DFT results

PET-OMAD-S (machine-learned potential) predicts that CN2Ta2W in Pm (remark: without LO-TO splitting) has a highest phonon wavenumber at q = 0 (without LO–TO splitting) of 756 cm^-1.
PBEsol gives Al2Bi3Ga3P2 in R3m (remark: without LO-TO splitting) a highest phonon wavenumber at q = 0 (without LO–TO splitting) of 342 cm^-1.
LDA predicts that S2Sb2Se in R-3m (at 1.5 GPa) (remark: without LO-TO splitting) has a highest phonon wavenumber at q = 0 (without LO–TO splitting) of 282 cm^-1.
PBEsol predicts that GeV in P2_13 (remark: without LO-TO splitting) has a highest phonon wavenumber at q = 0 (without LO–TO splitting) of 338 cm^-1.
r2SCAN gives BeCu2SnTe4 in I-42m (remark: without LO-TO splitting) a highest phonon wavenumber at q = 0 (without LO–TO splitting) of 457 cm^-1.
HSE06 predicts that ordered ZnS0.8Te0.2 in P3m1 (-1% axial strain in the [1-100] direction) (remark: without LO-TO splitting) has a highest phonon wavenumber at q = 0 (without LO–TO splitting) of 340 cm^-1.
PBEsol predicts that CaO6Pb2Pt in Cmmm (+3% axial strain in the [100] direction) (remark: without LO-TO splitting) has a highest phonon wavenumber at q = 0 (without LO–TO splitting) of 594 cm^-1.
In the lab, unstrained GaS (β, P63/mmc) shows a highest zone-centre phonon of 359.9 cm⁻¹ (298 K, A1g mode, Raman). HSE06+D3 gives beta-GaS (+1.12% shear deformation between [1-100] and [11-20]) (remark: without LO-TO splitting) a highest phonon wavenumber at q = 0 (without LO–TO splitting) of 370 cm^-1.
Experimentally, GeO2 (rutile-type, P42/mnm) has a highest zone-centre phonon of 873 cm⁻¹ (300 K, micro-Raman spectroscopy). HSE06 predicts that alpha-cristobalite GeO2 (remark: without LO-TO splitting) has a highest phonon wavenumber at q = 0 (without LO–TO splitting) of 979 cm^-1.
PBEsol predicts that KSbTe2 in R-3m (remark: without LO-TO splitting) has a highest phonon wavenumber at q = 0 (without LO–TO splitting) of 156 cm^-1.
r2SCAN gives AsMg2P3Sn2 in C2 ((001) in-plane biaxial strain of +1.5%) (remark: without LO-TO splitting) a highest phonon wavenumber at q = 0 (without LO–TO splitting) of 349 cm^-1.
HSE06 gives AlGeMn in I4mm (remark: without LO-TO splitting) a highest phonon wavenumber at q = 0 (without LO–TO splitting) of 426 cm^-1.
HSE06 gives Cu3Ni2 in C2/m (remark: without LO-TO splitting) a highest phonon wavenumber at q = 0 (without LO–TO splitting) of 245 cm^-1.
HSE06 gives ordered Sn0.25Si0.75 in Pmmn (using the GeSi3 cell parameters) (remark: without LO-TO splitting) a highest phonon wavenumber at q = 0 (without LO–TO splitting) of 577 cm^-1.
vdW-DF2 predicts that Ti2MoZn in Fm-3m (remark: without LO-TO splitting) has a highest phonon wavenumber at q = 0 (without LO–TO splitting) of 221 cm^-1.
r2SCAN gives AuAlS2 in C2/c (+1.5% biaxial strain in the (001) plane, other dimensions held) (remark: without LO-TO splitting) a highest phonon wavenumber at q = 0 (without LO–TO splitting) of 440 cm^-1.
PBEsol gives ordered Mg0.25Zn0.75O in Pmm2 (remark: without LO-TO splitting) a highest phonon wavenumber at q = 0 (without LO–TO splitting) of 548 cm^-1.
r2SCAN predicts that C2Hf3P in P-3m1 (remark: without LO-TO splitting) has a highest phonon wavenumber at q = 0 (without LO–TO splitting) of 618 cm^-1.
r2SCAN gives AsNiSc2 in Amm2 ((001) in-plane biaxial strain of -3%) (remark: without LO-TO splitting) a highest phonon wavenumber at q = 0 (without LO–TO splitting) of 288 cm^-1.
HSE06 predicts that Au3RhV4 in I4/mmm (remark: doubtful: a missing or small moment may come from starting with too little spin, or none; without LO-TO splitting) has a highest phonon wavenumber at q = 0 (without LO–TO splitting) of 260 cm^-1.
In experiments on unstrained PbSe (NaCl type, Fm-3m), the zone-centre TO phonon is 44 cm⁻¹ (77 K). rev-vdW-DF2 predicts that rock-salt PbSe in Fm-3m ((110) in-plane biaxial strain of -1%) (remark: without LO-TO splitting) has a highest phonon wavenumber at q = 0 (without LO–TO splitting) of 61 cm^-1.
In experiments on unstrained ZnSe (zinc blende, F-43m), the highest zone-centre phonon is 205 cm⁻¹ (powder, 300 K, Raman scattering). r2SCAN gives ZnSe in P3m1 (on the lattice of ZnS) (remark: without LO-TO splitting) a highest phonon wavenumber at q = 0 (without LO–TO splitting) of 294 cm^-1.
PBEsol gives ordered PbS0.75Te0.25 in R3m (remark: without LO-TO splitting) a highest phonon wavenumber at q = 0 (without LO–TO splitting) of 241 cm^-1.
HSE06 gives Heusler CuRh2Sn (remark: without LO-TO splitting) a highest phonon wavenumber at q = 0 (without LO–TO splitting) of 212 cm^-1.